Task: estimate the PET-MAD-S 1.6+D3(BJ) (machine-learned potential) result for KSbS2 in R-3m.
Answer: bulk modulus 42 GPa

Task: estimate the PBEsol result for cubic ZnIn2S4 in Fd-3m.
Answer: bulk modulus 77 GPa

Task: estimate the PET-OMat-S (machine-learned potential) result for RbFeTe2 in C2/c.
Answer: bulk modulus 12 GPa

Task: estimate the PBE result for GeZrN2 in No. 166.
Answer: bulk modulus 153 GPa

Task: estimate the GFN1-xTB (tight binding) result for MoW2TaSe8 in No. 25.
Answer: bulk modulus 54 GPa

Q: What does PBE give for aluminum orthoniobate (AlNbO4) in No. 88?
A: The bulk modulus is 204 GPa.

Task: estimate the r2SCAN result for In3Li in No. 221 (in the YIn3 lattice).
Answer: bulk modulus 28 GPa

Q: What does r2SCAN give for niobium monoarsenide (NbAs) in No. 187?
A: The bulk modulus is 168 GPa.
Experiment gives NbAs (tetragonal, I41md) a bulk modulus of 180 GPa (high-pressure XRD).

Q: What does SevenNet-0+D3(BJ) (machine-learned potential) give for Ga4TeSeS2 in P3m1?
A: The bulk modulus is 24 GPa.

Task: estimate the PET-MAD-S 1.6 (machine-learned potential) result for lonsdaleite (carbon).
Answer: bulk modulus 401 GPa
In the lab, C (diamond, Fd-3m) shows a bulk modulus of 443 GPa (polycrystal, CVD diamond).

Q: What does PBE+D3 give for cubic LaAlO3 in Pm-3m?
A: The bulk modulus is 191 GPa.
In the lab, LaAlO3 (R-3c) shows a bulk modulus of 195.8 GPa (average of Carpenter et al.'s measured elastic constants).

Task: estimate the PBE result for Hf3GeO8 in P2/m.
Answer: bulk modulus 205 GPa

Q: What does PBEsol give for α-Sn in Fd-3m?
A: The bulk modulus is 43 GPa.
Measurements on it find a bulk modulus of 42.5 GPa (semiconducting form).

Q: What does PBE give for GeSi4C5 in No. 156?
A: The bulk modulus is 205 GPa.

Task: estimate the PBE result for NbSiC2 in No. 115.
Answer: bulk modulus 187 GPa

Task: estimate the r²SCAN+D3(BJ) result for GaInSe2 in No. 160.
Answer: bulk modulus 32 GPa

Q: What does PET-OMat-S (machine-learned potential) give for Ga4Al3As7 in R3m?
A: The bulk modulus is 63 GPa.

Q: What does PET-OMAD-S (machine-learned potential) give for Ba2Sb in No. 62?
A: The bulk modulus is 24 GPa.

Q: What does PET-OMat-S (machine-learned potential) give for Zn3Hg5S7Se in No. 156?
A: The bulk modulus is 52 GPa.

Q: What does PET-OMat-S (machine-learned potential) give for yttrium monoselenide (YSe) in No. 225 (in the YS lattice)?
A: The bulk modulus is 132 GPa.
As measured, unstrained YSe (Fm-3m) has a bulk modulus of 82 GPa.

Task: estimate the PET-OMat-S (machine-learned potential) result for Bi2Ag3In2 in No. 12.
Answer: bulk modulus 50 GPa

Task: estimate the r2SCAN result for hexagonal diamond Si in P63/mmc.
Answer: bulk modulus 97 GPa
In experiments on Si (Fd-3m), the bulk modulus is 98.8 GPa (300 K).

Task: estimate the PET-OMat-S (machine-learned potential) result for ZrVN2 in P-6m2.
Answer: bulk modulus 252 GPa

Q: What does PET-OMat-S (machine-learned potential) give for CoMnB2 in No. 11?
A: The bulk modulus is 258 GPa.

Q: What does MACE-MPA-0 (machine-learned potential) give for Cd8S4Se3Te in No. 156?
A: The bulk modulus is 43 GPa.

Task: estimate the MACE-MPA-0 (machine-learned potential) result for NiMnAs2 in No. 164 (remark: not the ground state; doubtful: it relaxed to a cell whose proportions differ from the given one's by over 8%).
Answer: bulk modulus 98 GPa

Task: estimate the r2SCAN result for niobium monophosphide (NbP) in No. 109.
Answer: bulk modulus 194 GPa
Experiment gives it a bulk modulus of 207 GPa (synchrotron XRD in a diamond anvil cell).

Q: What does MACE-MPA-0 (machine-learned potential) give for Al2NiTa in No. 139 (remark: doubtful: it relaxed to a cell whose proportions differ from the given one's by over 8%)?
A: The bulk modulus is 151 GPa.

Task: estimate the PBE result for Y2SeTe2 in No. 187.
Answer: bulk modulus 44 GPa

Task: estimate the PET-OMAD-S (machine-learned potential) result for MoAg in Cmmm.
Answer: bulk modulus 194 GPa

Q: What does r²SCAN+D3(BJ) give for P-aurous bromide?
A: The bulk modulus is 19 GPa.

Task: estimate the PBEsol result for TiHfSrBaO6 in No. 47.
Answer: bulk modulus 176 GPa